monoclinic AgCNS (+1.5% uniaxial deformation along [100]) was studied in GW (G₀W₀@r2SCAN), where its calculated bandgap equals 3.8 eV. Experimentally, AgCNS (C2/c) has a band gap of 3.4 eV (powder, nanostructure, diffuse reflectance).
C₄H₅NO₄S [P1̄, No. 2] was studied in GW (G₀W₀@r2SCAN), where its calculated bandgap equals 6.6 eV.
HfGa₂F₈ [C2/m, No. 12] was studied in mBEEF, where its calculated bandgap equals 4.6 eV.
TiNbAl₆ [Cmmm, No. 65] was studied in OFR2, where its calculated bandgap equals 0.0 eV.